Calculated properties

Compound; Symmetry; System; Theory; Remark; Result; expt.
ScHfNi4Al2; P-6m2; -; LDA; -; near-Fermi-level density of states (DOS, window half-width ≈ 0.2 eV) 0.725 states/eV per atom; -
Ge₃Sn₈C; P3m1; -; MS2; -; near-Fermi-level density of states (DOS, window half-width ≈ 0.4 eV) 0.163 states/eV per atom; -
CsNa4Cl5; Immm; -; PET-OMAD-S+D3(BJ) (machine-learned potential); -; lowest Γ-point phonon frequency excluding acoustic modes (imaginary reported as negative) -56.18 cm-1; -
HfKTe₂; R3m; -; PET-OMat-S (machine-learned potential); -; "c44 19.57 GPa; polycrystalline Poisson's ratio ν (Hill average) 0.267; longitudinal sound velocity v_l (polycrystalline) 3.028 km/s; v_t (polycrystal) 1.708 km/s; Debye temperature from elastic constants 178.9 K"; -
TiSrO₃; I4/m; -; GGA-PBEsol; -; mean atomic volume 13.9 Å^3/atom; TiSrO3 (Pm-3m): volume 11.91 Å³/atom (diffraction)
marcasite FeS2; Pnnm; -; PBE0; -; theoretical E_g (direct) 3.503 eV; -
Zn2STe; R3m; -; AM05; -; theoretical E_g (direct) 0.528 eV; -
Pd5Cu; P-62m; -; r²SCAN; -; mean atomic volume 14.5 Å^3/atom; -
Zn₆Mo; Fm-3m; -; PET-OMat-S (machine-learned potential); -; bulk modulus B 90 GPa; -
Cu₃V; Fm-3m; -; PET-OMat-S (machine-learned potential); -; "c44 113.6 GPa; polycrystalline Poisson's ratio ν (Hill average) 0.353; longitudinal sound velocity v_l (polycrystalline) 5.250 km/s; v_t (polycrystal) 2.501 km/s; Debye temperature from elastic constants 363.4 K"; -
Hg4STe3; P3m1; -; CAM-B3LYP; doubtful; theoretical band gap 0.93 eV; -
Zn₅Au₂Y; Immm; -; r²SCAN; -; theoretical band gap 0.00 eV; -
CdPbS₂; P3m1; at 2 GPa; r²SCAN; -; mean atomic volume 28.7 Å^3/atom; -
Sc₄AsSe₃; Cmmm; -; GGA-PBEsol; -; ΔE_f -1.65 eV per atom; -
Mg₂TaTi₃C₂; P3m1; -; r²SCAN; -; "near-Fermi-level density of states (DOS, window half-width ≈ 0.2 eV) 0.696 states/eV per atom; shear modulus (VRH average) 66.15 GPa; E_VRH 165.3 GPa; c11 242.5 GPa; c12 42.11 GPa; c13 57.98 GPa"; -
GaRuLa₃; Fmmm; +4.5% shear strain between [001] and [100]; r²SCAN; -; "mean NN distance 2.874 Å; minimum first-shell distance around Ru 2.940 Å; maximum distance from Ru to its first-shell neighbors 3.379 Å"; -
CuMoZr₆; Pmmm; -; GGA-PBEsol; -; "near-Fermi-level density of states (DOS, window half-width ≈ 0.2 eV) 1.057 states/eV per atom; shear modulus (VRH average) 43.27 GPa; E_VRH 115.1 GPa; polycrystalline Poisson's ratio ν (Hill average) 0.330; longitudinal sound velocity v_l (polycrystalline) 4.792 km/s; v_t (polycrystal) 2.415 km/s"; -
HgZnS₂; P2₁/m; -; r2SCAN+rVV10; -; mean atomic volume 23.2 Å^3/atom; -
LiK₄RbAs₂; R-3m; -; GGA-PBEsol; -; electron effective mass m* 0.13 m_0; -
Co₂Fe₃Mn₂; I4mm; -; PET-OMat-S (machine-learned potential); -; bulk modulus B 119 GPa; -
Lu₃O₄I; P4/mmm; -; GGA-PBEsol; doubtful; "relative permittivity ε_r (electronic contribution, averaged over directions) 5.188; n_avg (long-wavelength limit, mean over directions) 2.278"; -
ZnCd₃S₄; R-3m; at 4 GPa; GW (G0W0 from r2SCAN); -; theoretical band gap 1.08 eV; -
UAsTe; P4/nmm; -; r²SCAN; -; mean atomic volume 26.2 Å^3/atom; volume 25.36 Å³/atom (diffraction)
Al₅PAs₄; R-3m; -; r²SCAN; -; mean atomic volume 17.7 Å^3/atom; -
GaInAg₂Au₈; P2/m; -; GGA-PBEsol; -; "near-Fermi-level density of states (DOS, window half-width ≈ 0.4 eV) 0.302 states/eV per atom; configurational energy (C2/m ordering taken as zero) -1.247 meV/atom"; -
C40 TaSi2; P6422; -; WC; -; near-Fermi-level density of states (DOS, window half-width ≈ 0.2 eV) 0.353 states/eV per atom; -
In₂ZnMg₃P₂N₈; P1; -; r²SCAN; -; theoretical band gap 2.22 eV; -
CdMgZn₂Ca₂Ba; R3m; -; GGA-PBEsol; -; "c33 21.79 GPa; c44 11.78 GPa; polycrystalline Poisson's ratio ν (Hill average) 0.310; longitudinal sound velocity v_l (polycrystalline) 3.167 km/s; v_t (polycrystal) 1.663 km/s; Debye temperature from elastic constants 179.4 K"; -
SnTi₃O₈; P2; +1.5% uniaxial strain along [100]; r2SCANh; -; theoretical E_g (direct) 3.867 eV; -
BiMn₂Na₃O₆; C2/m; at 15 GPa; GGA-PBEsol; -; largest atomic spin magnetic moment 3.388 μB; -
NiCaBr₆; R-3; -; PET-OMAD-S (machine-learned potential); -; "shear modulus (VRH average) 8.64 GPa; E_VRH 23.69 GPa; c11 39.47 GPa; c12 22.30 GPa; c13 26.32 GPa; c33 50.37 GPa"; -
NbMo₂Te₆; C2/m; on the lattice of Mo2VTe6; r2SCAN+rVV10; -; theoretical band gap 0.00 eV; -